First-principles data

We ran HSE on La2ZnO4 (space group Pnma) and found that its calculated band gap E_g is 4.40 eV. We ran HSE on GdKSe₄ (space group P4/nbm, no. 125) and found that its calculated E_g (direct) is 2.26 eV and its calculated band gap with SOC is 1.31 eV. When TiZn₈Cu₁₆Si₇S₃₂ (space group Cm, no. 8) (spin-unpolarized) is calculated with r2SCANh, the ρ is 4.03 g/cm^3. When Tl3TaSe2S2 (space group P-421m) is calculated with r2SCAN+rVV10, the electron density-of-states effective mass is 2.73 m0, the density of states effective mass of holes m_dh is 3.85 m0, the smallest splitting between the lowest and next conduction bands near the conduction band minimum is 0.00 eV, the smallest principal value of the conduction-band effective mass tensor is 0.85 m0, the electron effective mass in the heaviest direction is 1.16 m0 and the energy separation between the CBM and the opposite-spin conduction band edge is 0.00 eV. We ran the study of adsorption in HSE06 (starting from r2SCAN's structures) on Ti₂Sc₂N₃(311̄) surface (space group C2/m, no. 12) and found that its HSE06 adsorption energy of H is -0.904 eV. When V₂CuTe₄ (space group Pm, no. 6) is calculated with r²SCAN, the largest atom-resolved magnetic moment is 1.94 μB, the magnetisation μ_0M is 0.24 T, the modulus of the electron spin polarization P(E_F) is 41 % and the ferromagnetic stabilization energy relative to the lowest competing magnetic order is 9 meV per magnetic atom. We ran the study of doping limits (r2SCAN, against HSE06's band edges) on BiAlCdTe (space group R3m, no. 160) and found that its n-type doping limit (E_CBM − E_F) is -0.52 eV and its E_F − E_V at the p-type doping limit is 0.19 eV. We ran r2SCAN+rVV10 on PbNiZr half-Heusler (species: O2) and found that its energy released on O₂ uptake is 10.02 eV per molecule and its gravimetric O₂ uptake in the first step is 6.0 %. When Cu₄Hf₃Si₂(112̄1) surface (space group P6̄2m, no. 189) is calculated with r²SCAN, the surface energy per unit area is 2.06 J/m^2. We ran RPBE on PdMgDy (space group P6̄2m, no. 189) and found that its adsorption energy of atomic carbon at the GGA-RPBE level is 2.06 eV and its RPBE adsorption energy difference E_ads(C) − E_ads(O) is 5.18 eV. When AlZr₄N₂ (space group Cmcm, no. 63) is calculated with r²SCAN, the elongation of the Wulff shape is 1.07, the flatness of the Wulff construction is 1.02, the Wulff area fraction of the main facet family is 34 %, the ⟨γ⟩_Wulff is 1.889 J/m^2, the formation energy of a 5-nanometer particle is -1.048 eV atom⁻¹ and the sphericity of the equilibrium crystal shape is 0.94. In experiments on SnCu2Tl2S4 (Ibam), the band gap is 1.4 eV (powder). When SnCu₂Tl₂S₄ (space group Fmm2, no. 42) is calculated with HSE, the calculated E_g (direct) is 1.11 eV and the calculated band gap with SOC is 0.85 eV. We ran r²SCAN on the (11-20) surface of LaNi2Al3 (space group P6/mmm) (no spin) and found that its work function Φ is 3.83 eV. We ran r²SCAN on Y₄C₃ (space group I4̄3d, no. 220) and found that its ρ is 5.32 g/cm^3, its energy above the lowest-energy combination of other phases is 52 meV/atom and its energy of cohesion is 6.01 eV atom⁻¹. Experimentally, SiC (P63mc) has an electronic permittivity of 6.78 (4H, along c). When 4H-SiC is calculated with r²SCAN, the high-frequency dielectric constant ε_∞ (r2SCAN) is 6.62. We ran GGA-PBEsol on VBiSrO₅ (space group P1̄, no. 2) and found that its shear modulus is 25 GPa and its Young's modulus of elasticity is 61 GPa. When the (10-10) surface of La5Pb3 (space group P63/mcm) is calculated with r²SCAN, the surface energy per unit area is 0.79 J/m^2. We ran r²SCAN on C₄N₆ (space group Cmce, no. 64) and found that its shear modulus is 4 GPa and its Young's modulus of elasticity is 9 GPa. We ran r2SCAN+U on Mo₂O₃ (space group R3̄c, no. 167) and found that its ρ is 6.62 g/cm^3 and its energy above the lowest-energy combination of other phases is -79 meV/atom. We ran r2SCAN+rVV10 on Rb2(SH)I (space group P21/m) and found that its E_form is -1.23 eV atom⁻¹. We ran r²SCAN on Sc₆GeTe₅ (space group P6̄2m, no. 189) and found that its atomic volume is 25.1 Å³/atom. We ran RPBE on TiScO(001) surface (space group P4/nmm, no. 129) and found that its adsorption energy of atomic hydrogen at the GGA-RPBE level is -0.16 eV, its adsorption energy of atomic nitrogen at the GGA-RPBE level is -1.12 eV and its RPBE adsorption energy difference E_ads(H) − E_ads(N) is 0.96 eV. When the (211) surface of Y16Rh15In (space group Fm-3m) is calculated with r²SCAN, the surface energy per unit area is 1.39 J/m^2. When VCa₂O₄ (space group I4/mmm, no. 139) is calculated with r2SCAN+U, the bulk elastic modulus is 150 GPa. We ran r²SCAN on AlNbIr₂ (space group I4/mmm, no. 139) and found that its bulk elastic modulus is 263 GPa. We ran r²SCAN on caledonite (Pb₅Cu₂(CO₃)(SO₄)₃(OH)₆) and found that its shear modulus is 19 GPa and its Young's modulus of elasticity is 50 GPa. We ran r²SCAN on In₃Zr₂Sc₃ (space group Immm, no. 71) and found that its shear modulus is 44 GPa and its Young's modulus of elasticity is 112 GPa. We ran r2SCAN+rVV10 on Yb₂LiCl₅(111̄) surface (space group C2/c, no. 15) and found that its surface energy per unit area is 0.51 J/m^2. Experimentally, GaO2H (Pnma) has a band gap of 4.9 eV (nanostructure, UV-vis absorption). When diaspore-type GaO₂H is calculated with QSGW, the calculated band gap E_g is 7.80 eV. We ran derived from HSE06, and from the study of self-trapping (r2SCAN, with the carrier's self-interaction removed), with any spin-orbit correction on scheelite SrWO4 (space group I41/a) and found that its calculated band gap (including any spin-orbit correction) minus the self-trapped hole level depth is 4.35 eV. In the lab, AgCsTeS3 (β-KAgTeS3 type) shows a band gap of 2.4 eV. When AgCsTeS₃ (space group P2₁3, no. 198) is calculated with HSE, the calculated band gap E_g is 3.13 eV. We ran r²SCAN on Sc₄TlSe₃ (space group Cmmm, no. 65) and found that its ρ is 5.95 g/cm^3, its energy above the lowest-energy combination of other phases is 50 meV/atom, its energy of cohesion is 4.64 eV atom⁻¹ and its density of states at the Fermi level is 0.49 per eV per atom.